DFT results

[PET-OMAD-S (machine-learned potential)] ordered AlP0.5As0.5 (I-42d): atomic volume = 21.6 Å^3/atom
[DFT-PBE] SiGe (P-6m2), +3.6% biaxial strain in the (0001) plane: atomic volume = 23.5 Å^3/atom
[PET-OMat-S (machine-learned potential)] matlockite-type CaFCl, under biaxial strain of -1.5% in the (001) plane: ΔE vs. the undeformed cell = 1.629 meV per atom, average in-plane stress (tensile positive) = -0.965 GPa
[AM05] ordered In0.5Al0.5P0.5As0.5 (P3m1), under biaxial strain of -0.75% in the (0001) plane: atomic volume = 23.9 Å^3/atom
[DFT-PBEsol] GaAl2As3 (I-4m2): directionally averaged hole effective mass (harmonic mean) = 0.180 m0
[DFT-PBEsol] TiZr2N3 (P-3m1), fixed HfZr2N3 cell: ρ(300 K) = 23.9 μΩ cm
[DFT (LDA)] Nb (Im-3m): DOS within ~0.2 eV of E_F = 1.468 states/eV per atom, Fermi velocity averaged over the Fermi surface = 5.788 10⁵ m/s
[DFT-PBEsol] Hf2Ge (I4/mcm): enthalpy of formation = -0.72 eV per atom
[DFT-r2SCAN] KLi3Br4 (Pm-3m) (remark: doubtful: the cell and its end members may not have kept one structure): mixing enthalpy with respect to Fm-3m LiBr and Fm-3m KBr = 131.5 meV per atom
[PET-OMAD-S (machine-learned potential)] ordered Na0.5Li1.5O (Pn-3m): max. Γ phonon freq. (computed cell) = 570.5 cm⁻¹
[DFT-r2SCAN] MgGeN2 (P3m1): atomic volume = 12.0 Å^3/atom
[DFT-PBEsol] cubic SrCl2, uniaxial strain ∥ [111]: -1.5%: atomic volume = 27.3 Å^3/atom [experiment: unstrained SrCl2 (Fm-3m): volume = 28.23 Å³/atom (diffraction)]